| Formula | Space group | Theory | Volume per atom [Å³/atom] | observed |
|---|---|---|---|---|
| tetragonal Sr2NiRhO6 | I4/m | r²SCAN+U | 12.0 | - |
| Sr3CuIrO6 | C2/c | r2SCAN meta-GGA | 13.8 | volume 13.74 Å³/atom (diffraction) |